Simulation summary

According to r²SCAN shifted to the HSE06 gap, KCaRhH₆ in F4̄3m, no. 216 has a refractive index in the long-wavelength limit of 1.92, an ε_∞ of 3.67, a RI at 589 nm of 1.97, a ν_d of 25, a direct absorption onset at α = 1 μm⁻¹ of 4.51 eV and a calculated absorption onset relative to the band gap of 0.24 eV. According to r²SCAN shifted to the HSE06 gap, monoclinic rubidium molybdate has a refractive index in the long-wavelength limit of 1.74, an ε_∞ of 3.02, a RI at 589 nm of 1.77, a double refraction at long wavelengths of 0.018, an optical birefringence at 589 nm of 0.019 and a ν_d of 36. At the r²SCAN shifted to the HSE06 gap level, Cs₂NaPO₄ in P2₁/m, no. 11 shows a refractive index in the long-wavelength limit of 1.64, an ε_∞ of 2.70, a RI at 589 nm of 1.66, a double refraction at long wavelengths of 0.007, an optical birefringence at 589 nm of 0.008 and a ν_d of 62. At the r²SCAN+rVV10 shifted to the HSE06 gap level, Na₂TlAgBr₆ in R3, no. 146 shows a refractive index in the long-wavelength limit of 2.25, an ε_∞ of 5.07, a RI at 589 nm of 3.01, a double refraction at long wavelengths of 0.060, an optical birefringence at 589 nm of 0.374 and a direct absorption onset at α = 1 μm⁻¹ of 1.56 eV. At the r²SCAN shifted to the HSE06 gap level, LuAlCO in P6₃mc, no. 186 shows a refractive index in the long-wavelength limit of 2.51, an ε_∞ of 6.28, a RI at 589 nm of 2.66, a double refraction at long wavelengths of 0.212, an optical birefringence at 589 nm of 0.282 and a direct absorption onset at α = 1 μm⁻¹ of 3.40 eV. According to r²SCAN shifted to the HSE06 gap, Ca2MgMnSe4 in P2/m has a refractive index in the long-wavelength limit of 2.35, an ε_∞ of 5.52, a RI at 589 nm of 2.46, a double refraction at long wavelengths of 0.007, an optical birefringence at 589 nm of 0.010 and a ν_d of 17. At the r²SCAN shifted to the HSE06 gap level, PaPdGeH in P3m1, no. 156 shows a refractive index in the long-wavelength limit of 6.21, an ε_∞ of 38.5, a RI at 589 nm of 3.66, a double refraction at long wavelengths of 1.195, an optical birefringence at 589 nm of 0.185 and a direct absorption onset at α = 1 μm⁻¹ of 0.58 eV. At the r²SCAN shifted to the HSE06 gap level, Na₃Mg₂TcO₆ in C2/m, no. 12 shows a refractive index in the long-wavelength limit of 2.26, an ε_∞ of 5.12, a RI at 589 nm of 1.61, a double refraction at long wavelengths of 0.491, an optical birefringence at 589 nm of 1.366 and a direct absorption onset at α = 1 μm⁻¹ of 1.62 eV. At the r²SCAN shifted to the HSE06 gap level, PbCu₃TeO₇ in Pnma, no. 62 shows a refractive index in the long-wavelength limit of 2.21, an ε_∞ of 4.88, a RI at 589 nm of 2.32, a double refraction at long wavelengths of 0.073, an optical birefringence at 589 nm of 0.094 and a ν_d of 12. According to r²SCAN+rVV10 shifted to the HSE06 gap, RbAg₂BiCl₆ in R3, no. 146 has a refractive index in the long-wavelength limit of 1.92, an ε_∞ of 3.70, a RI at 589 nm of 1.98, a double refraction at long wavelengths of 0.017, an optical birefringence at 589 nm of 0.021 and a ν_d of 23. According to r²SCAN+rVV10 shifted to the HSE06 gap, BaPtS₂ in Cmcm, no. 63 has a refractive index in the long-wavelength limit of 2.68, an ε_∞ of 7.17, a RI at 589 nm of 2.91, a double refraction at long wavelengths of 0.532, an optical birefringence at 589 nm of 0.793 and a direct absorption onset at α = 1 μm⁻¹ of 1.55 eV. According to r²SCAN shifted to the HSE06 gap, natroxalate (disodium oxalate) has a refractive index in the long-wavelength limit of 1.55, an ε_∞ of 2.40, a RI at 589 nm of 1.57, a double refraction at long wavelengths of 0.246, an optical birefringence at 589 nm of 0.262 and a ν_d of 50. Experimentally, it has a refractive index of 1.524 (at 589 nm, middle principal value). At the r²SCAN shifted to the HSE06 gap level, K₃ScNp₂O₉ in P3̄m1, no. 164 shows a refractive index in the long-wavelength limit of 2.11, an ε_∞ of 4.43, a RI at 589 nm of 2.18, a double refraction at long wavelengths of 0.014, an optical birefringence at 589 nm of 0.019 and a ν_d of 18. At the r²SCAN shifted to the HSE06 gap + SOC level, Sr₄BiPO in I4mm, no. 107 shows a refractive index in the long-wavelength limit of 2.70, an ε_∞ of 7.28, a RI at 589 nm of 3.12, a double refraction at long wavelengths of 0.079, an optical birefringence at 589 nm of 0.010 and a direct absorption onset at α = 1 μm⁻¹ of 1.36 eV. At the r²SCAN+rVV10 shifted to the HSE06 gap level, MgC2O4·2H2O in Fddd shows a refractive index in the long-wavelength limit of 1.53, an ε_∞ of 2.33, a RI at 589 nm of 1.54, a double refraction at long wavelengths of 0.234, an optical birefringence at 589 nm of 0.251 and a ν_d of 57. At the r²SCAN+U+rVV10 shifted to the HSE06 gap level, RbTiBr3 in P-1 shows a refractive index in the long-wavelength limit of 1.84, an ε_∞ of 3.40, a RI at 589 nm of 1.89, a double refraction at long wavelengths of 0.062, an optical birefringence at 589 nm of 0.078 and a direct absorption onset at α = 1 μm⁻¹ of 3.67 eV. According to r²SCAN shifted to the HSE06 gap, strontium stannate (SrSnO₃) in P4/mbm, no. 127 has a refractive index in the long-wavelength limit of 1.92, an ε_∞ of 3.69, a RI at 589 nm of 1.96, a double refraction at long wavelengths of 0.004, an optical birefringence at 589 nm of 0.002 and a ν_d of 32. According to r²SCAN shifted to the HSE06 gap, LiNpTi₂O₈ in C2/m, no. 12 has a refractive index in the long-wavelength limit of 2.32, an ε_∞ of 5.36, a RI at 589 nm of 2.44, a double refraction at long wavelengths of 0.130, an optical birefringence at 589 nm of 0.170 and a direct absorption onset at α = 1 μm⁻¹ of 2.71 eV. At the r²SCAN+rVV10 shifted to the HSE06 gap level, PbFCl-type calcium hydride bromide shows a refractive index in the long-wavelength limit of 1.92, an ε_∞ of 3.67, a RI at 589 nm of 1.96, a double refraction at long wavelengths of 0.012, an optical birefringence at 589 nm of 0.007 and a ν_d of 30. At the r²SCAN shifted to the HSE06 gap level, Lu₂GeO₅ in P2₁/c, no. 14 shows a refractive index in the long-wavelength limit of 1.88, an ε_∞ of 3.54, a RI at 589 nm of 1.91, a double refraction at long wavelengths of 0.047, an optical birefringence at 589 nm of 0.049 and a ν_d of 52. According to r²SCAN+rVV10 shifted to the HSE06 gap, RbScP2S6 in Fdd2 has a refractive index in the long-wavelength limit of 2.09, an ε_∞ of 4.35, a RI at 589 nm of 2.18, a double refraction at long wavelengths of 0.135, an optical birefringence at 589 nm of 0.161 and a ν_d of 14. At the r²SCAN+rVV10 shifted to the HSE06 gap level, LiCaBi in P-62m shows a refractive index in the long-wavelength limit of 3.22, an ε_∞ of 10.4, a RI at 589 nm of 4.27, a double refraction at long wavelengths of 0.026, an optical birefringence at 589 nm of 0.446 and a direct absorption onset at α = 1 μm⁻¹ of 1.33 eV. At the r²SCAN+rVV10 shifted to the HSE06 gap level, K₃YNp₂Te₆ in C2/m, no. 12 shows a refractive index in the long-wavelength limit of 2.51, an ε_∞ of 6.32, a RI at 589 nm of 3.10, a double refraction at long wavelengths of 0.303, an optical birefringence at 589 nm of 1.012 and a direct absorption onset at α = 1 μm⁻¹ of 1.96 eV. According to r²SCAN shifted to the HSE06 gap, Ba2Cu2TeSeF2 in P4mm has a refractive index in the long-wavelength limit of 2.38, an ε_∞ of 5.68, a RI at 589 nm of 2.56, a double refraction at long wavelengths of 0.156, an optical birefringence at 589 nm of 0.237 and a direct absorption onset at α = 1 μm⁻¹ of 2.72 eV.